First-principles data

Cs2ZrBr3Cl3 in P1 | r²SCAN | V/N 34 Å^3/atom
Hf2Ru in P-3m1 | PET-MAD-S 1.6 (machine-learned potential) | V/N 18 Å^3/atom
Mg2La3Ag in P4/mmm, No. 123 | HSE | V/N 30 Å^3/atom
BeHgZn2S4 in I-42m, No. 121 | r2SCAN+D3(BJ) | V/N 19 Å^3/atom
GaAlBNAs2 in Cm, No. 8 | GGA-PBEsol | V/N 16 Å^3/atom
gamma′-Co4N | SevenNet-0 (machine-learned potential) | V/N 10 Å^3/atom
TiAgAl2 in P4mm | AM05 | V/N 16 Å^3/atom
HfRhPt in P63/mmc | OFR2 | V/N 16 Å^3/atom
ErMnIr4 in F-43m, No. 216 | GGA-PBEsol (remark: not the ground state) | V/N 17 Å^3/atom
CdMgS2 in Pmn2_1, No. 31, uniaxial strain ∥ [001]: -2.4% | r²SCAN | V/N 24 Å^3/atom
Sr2Ir in Fm-3m, No. 225 | r²SCAN | V/N 31 Å^3/atom
BaSiF6 in Fm-3m, No. 225 | r²SCAN | V/N 20 Å^3/atom [expt.: BaSiF6 (R-3m): volume = 13.08 Å³/atom (diffraction)]
Cu2GeSeTe2 in Cmc2_1, No. 36 | r²SCAN | V/N 25 Å^3/atom
BaPtCuZn in R3m, No. 160 | GGA-PBEsol | V/N 22 Å^3/atom
Mg2HgZn2O5 in R3m | LDA | V/N 12 Å^3/atom
In2MnZnF6 in Fm-3m, No. 225, -1% (110) biaxial strain | HSE | V/N 15 Å^3/atom